First-principles data

crystal & space group & system & experimental value & theory & remark & result \\
\hline
ordered GeS$_{0.25}$Se$_{0.75}$ & Pm & - & - & rev-vdW-DF2 & - & electron band mass 0.25 m0 \\
AlIn$_{3}$NSb$_{3}$ & R3m & - & - & DFT (LDA) & without LO-TO splitting & highest optical phonon frequency at Γ 596 1/cm \\
Ca$_{2}$AlTaO$_{6}$ & P4/mmm & - & - & DFT-r2SCAN & - & E$_{f}$ -3.31 eV/atom \\
Al4P3As & Cm & - & - & PET-OMat-S (machine-learned potential) & - & bulk modulus 79 GPa \\
Ni$_{6}$PSn$_{2}$ & P$\bar{6}$2m & in the Ni$_{6}$BSn$_{2}$ lattice & - & DFT (LDA) & - & total DOS at the Fermi energy 0.200 states/eV per atom \\
CuInSe$_{2}$ & P6$_{3}$/mmc & - & CuInSe2 (chalcopyrite, I-42d): hole mass = 0.72 m_e (Burstein-Moss shift) & PBEsol+U & doubtful: the gap is so narrow that the bands may be inverted & harmonic average of the effective mass of holes over crystal directions 0.562 m0 \\
marcasite-type RuSb$_{2}$ & - & - & density = 9.063 g/cm³ (loellingite, 298 K), a = 5.951, b = 6.674, c = 3.179 Å (X-ray diffraction, on the paper's own axes) & DFT-PBE & - & density 8.717 g/cm³; average distance from each atom to its closest neighbor 2.653 angstrom; a-axis length 6.025 angstrom; b lattice parameter 6.751 angstrom; length of lattice vector c 3.227 angstrom; avg. NN distance at the Sb site (4 neighbors) 2.734 angstrom \\
KGeI$_{3}$ & Pm$\bar{3}$m & - & - & DFT-r2SCAN & - & mean atomic volume 40.8 Å³/atom \\
Sr$_{2}$HfTiO$_{6}$ & P4/m & uniaxial strain ε = -0.5% along [001] & - & DFT-PBEsol & - & mean atomic volume 12.7 Å³/atom \\
In$_{2}$SbBi & P4mm & pressure: 1.5 GPa & - & PBE+D3(BJ) & - & mean atomic volume 27.5 Å³/atom \\
CuCrOS & Pm & +3.6% shear strain between [010] and [100] & - & DFT-PBEsol & - & average distance from each atom to its closest neighbor 2.031 angstrom \\
Na$_{2}$ZnTe$_{2}$ & P2$_{1}$/c & - & - & DFT-PBE & - & electron band mass 0.17 m0 \\
HfTiI8 & P2 & +1% uniaxial strain along [100] & - & PBE+D3(BJ) & - & mean atomic volume 38.2 Å³/atom \\
Hf$_{2}$ZrS$_{4}$Se$_{2}$ & - & 2D sheet, uniaxially strained by +3.2% along a shortest lattice vector, transverse dimensions unchanged & - & DFT-PBEsol & - & VBM depth below vacuum 6.12 eV \\
FeCuMn$_{4}$O$_{8}$ & F$\bar{4}$3m & - & - & CHGNet 0.3.0 (machine-learned potential) & not the ground state & lowest zone-center optical phonon frequency (negative if imaginary) -458.8 1/cm \\
Ga$_{2}$PCl & Pmn2$_{1}$ & - & - & DFT-PBE & - & lowest zone-center optical phonon frequency (negative if imaginary) -59.41 1/cm \\
Ga$_{2}$AlAs$_{2}$Sb & Cm & shear strain of +0.75% between the [001] and [010] directions & - & DFT-PBE & - & strain energy 0.144 meV per atom; tangential stress 0.243 GPa \\
Ti2GeSi3 & Aem2 & on the lattice of W2GeSi3 & - & DFT (LDA) & - & density of states within about 0.4 eV of the Fermi energy 0.770 states/eV per atom \\
SnWO$_{5}$ & I4mm & pressure: 12 GPa & - & DFT-PBE & - & calculated electronic band gap 1.89 eV \\
Pb$_{3}$CdSeTe$_{3}$ & Pmmm & uniaxial strain ε = -1.2% along [010] & - & DFT-PBEsol & - & a-axis length 4.417 angstrom; b lattice parameter 6.230 angstrom; length of lattice vector c 8.792 angstrom; density 8.207 g/cm³; average distance from each atom to its closest neighbor 3.050 angstrom; shortest Pb–X distance (X in the first shell) 3.048 angstrom \\
ordered NiCl$_{1.5}$Br$_{0.5}$ & C2/m & - & - & rev-vdW-DF2 & doubtful & electron band mass 1.17 m0 \\
MoSbF & P$\bar{6}$m2 & in the MoAsF lattice & - & rVV10 & - & density of states within about 0.2 eV of the Fermi energy 0.737 states/eV per atom; spin polarization near E$_{F}$ 29.96 %; largest single-site spin moment (m$_{max}$) 0.720 μB \\
CdHgSSe & R3m & uniaxial strain ε = -1% along [0001] & - & Stillinger-Weber (force field) & - & strain energy 0.677 meV per atom; uniaxial normal stress (compression negative) -0.820 GPa \\
ZnO & - & +1.5% equibiaxial strain in (0001) & ZnO (P63mc): highest zone-centre phonon = 552 cm⁻¹ (the silent B1 mode, at 10 K, by inelastic neutron scattering, on a single crystal) & PET-MAD-S 1.6 (machine-learned potential) & without LO-TO splitting & highest optical phonon frequency at Γ 531 1/cm \\